Calculated properties

Compound & Space group & System & Theory & Remark & Result & measured \\
\hline
monoclinic Fe$_{2}$KRbSi$_{2}$O$_{8}$ & P2$_{1}$ & - & r2SCAN+U+rVV10 & - & cell volume per atom 15 Å³ per atom & - \\
tetragonal WLi$_{2}$SiN$_{4}$ & I-4 & (213) face & r2SCAN & - & specific surface energy 1.7 J/m² & - \\
Y4Cr2NbSbO14 & P2221 & - & r2SCAN+U & - & shear modulus μ 106 GPa; E-modulus 267 GPa & - \\
monoclinic Tc$_{2}$Ti$_{2}$C$_{3}$ & C2/m & (31-1) face & r2SCAN & - & specific surface energy 1.8 J/m² & - \\
half-Heusler CoVSb & - & - & r2SCAN, from the Fermi surface & - & mean plasma energy ħω_p 1.90 eV & - \\
hexagonal Rh$_{2}$Al$_{4}$O$_{9}$ & P6$_{3}$/mmc & - & HSE06 & - & calculated band gap 4.0 eV & - \\
KNa4Ca4(AsO4)4F & I4/m & - & r2SCAN & - & shear modulus μ 32 GPa; E-modulus 82 GPa & - \\
tetragonal Ti$_{2}$O & P4$_{2}$/mnm & - & r2SCAN, with independent particles & - & film extinction coefficient at 365 nm 2.61; film RI at 365 nm 2.22 & - \\
ErZrRu2 & Fm-3m & gap: HSE06, wavelength: 365, period: 100, width: 30, height: 150 & r2SCAN+U, with independent particles & - & film RI at 365 nm 3.31; film extinction coefficient at 365 nm 1.93 & - \\
WC-type NbN & P-6m2 & - & r2SCAN & - & incompressibility 332 GPa & NbN (hexagonal epsilon, P63/mmc): bulk modulus = 373 GPa (ceramic, 300 K, ultrasonic measurements) \\
triclinic Ti$_{12}$La$_{14}$O$_{45}$ & P1 & - & r2SCANh & - & net magnetic moment μ 0.0 Bohr magnetons per atom & - \\
tetragonal InNb$_{4}$Zr$_{3}$ & P4/mmm & - & r2SCAN+rVV10 & - & net magnetic moment μ 0.0 Bohr magnetons per atom & - \\
BaGe2Te2Se3 & I41/amd & - & r2SCAN+rVV10 & - & calculated E$_{g}$ (direct) 0.70 eV & - \\
tetragonal Ga$_{6}$Er & P4/nbm & (201) face & r2SCAN & - & electron work function 4.2 eV & - \\
orthorhombic GeSiB$_{7}$As$_{7}$ & Pmm2 & (001) face & r2SCAN & may be polar & specific surface energy 1.2 J/m² & - \\
orthorhombic Sb$_{2}$Se$_{2}$S & Pnma & - & r2SCAN+rVV10 & - & cell volume per atom 26 Å³ per atom & - \\
monoclinic Po$_{5}$Te$_{4}$I & C2/m & (20-1) face & r2SCAN+rVV10 & - & specific surface energy 0.2 J/m² & - \\
monoclinic PdGeO$_{4}$ & P2/m & temperature: 300 & r2SCAN & - & κ$_{L}$ along c at room temperature (r2SCAN-BTE) 29.94 W/m·K; κ$_{lat}$/α$_{linear}$ (r2SCAN, 300 K) 5.41 MW/m & - \\
monoclinic MnCuO$_{2}$ & C2/m & - & r2SCAN+U & - & ΔE$_{f}$ -1.5 eV atom⁻¹ & - \\
MnP-type WP & - & - & r2SCAN & - & shear modulus μ 130 GPa; E-modulus 327 GPa & - \\
tetragonal Y$_{2}$O$_{2}$Te & I4/mmm & - & r2SCAN & - & cell volume per atom 19 Å³ per atom & - \\
monoclinic Ti$_{3}$PbO$_{7}$ & Cm & - & HSE06 & - & calculated band gap 3.5 eV & - \\
triclinic SnBi$_{4}$Pb$_{6}$Te$_{11}$Se$_{2}$ & P-1 & - & r2SCAN & - & incompressibility 28 GPa & - \\
tetragonal AlPt$_{5}$I$_{2}$ & I4/mmm & (001) face & r2SCAN+D4 & - & electron work function 4.0 eV & - \\